Simulation summary

Compound & Symmetry & Theory & Result & measured \\
\hline
Co$_2$NbZrH$_6$ & No. 38 & r2SCAN & E$_f$ -0.3 eV atom⁻¹ & - \\
IrBiF$_6$ & No. 148 & HSE06 & theoretical min. direct gap 3.81 eV & - \\
Fe$_2$K$_3$Br$_2$Cl$_7$ & No. 12 & r2SCAN+U+rVV10 & largest atomic magnetic moment 3.93 μ_B; saturation magnetization 0.00 T; magnetic energy difference ΔE = E$_{other}$ − E$_{FM}$ (lowest-energy other order) -103 meV per magnetic atom & - \\
SnGaTlSe$_4$ & No. 3 & r2SCAN & magnetic moment 0.0 μ_B/atom & - \\
Ag$_{12}$Te$_5$S$_2$ & No. 1 & PBE & E$_f$ 0.0 eV atom⁻¹ & - \\
Be$_2$ZnCl$_6$ & No. 118 & PBE & magnetic moment 0.0 μ_B/atom & - \\
VOCl$_2$ & No. 44 & r2SCAN+U+rVV10 & largest atomic magnetic moment 0.73 μ_B; saturation magnetization 0.00 T; magnetic energy difference ΔE = E$_{other}$ − E$_{FM}$ (lowest-energy other order) -3 meV per magnetic atom & - \\
BeMg$_3$Po$_4$ & No. 215 & HSEsol & theoretical energy band gap 1.8 eV & - \\
LuGdSeS & No. 160 & r2SCAN & shear modulus μ 46 GPa; Young modulus 117 GPa & - \\
WFeHg$_2$O$_6$ & No. 2 & r2SCAN+U & largest atomic magnetic moment 3.95 μ_B; saturation magnetization 0.00 T; magnetic energy difference ΔE = E$_{other}$ − E$_{FM}$ (lowest-energy other order) -21 meV per magnetic atom & - \\
Ti$_2$HfS$_6$ & No. 162 & r2SCAN+D4 & theoretical energy band gap 0.6 eV & - \\
hexagonal Th$_2$ReOs$_3$ intermetallic & P6$_3$/mmc & r2SCAN & E$_f$ -0.2 eV atom⁻¹ & - \\
wurtz-stannite GaCd$_2$AgSe$_4$ & - & HSE06 & theoretical min. direct gap 1.53 eV & band gap 1.7 eV (293 K, optical absorption edge) \\
Ir$_8$HfSc & No. 83 & r2SCAN & volumetric mass density 19.30 g/cm^3; energy relative to competing phases 138 meV atom⁻¹; cohesive energy (E$_{coh}$) 7.23 eV atom⁻¹; electronic DOS g(E$_F$) 0.54 per eV per atom & - \\
SnInIr & No. 70 & r2SCAN & shear modulus μ 56 GPa; Young modulus 147 GPa & - \\
β-V2N & P-31m & r2SCAN & shear modulus μ 150.8 GPa; Young modulus 385 GPa & - \\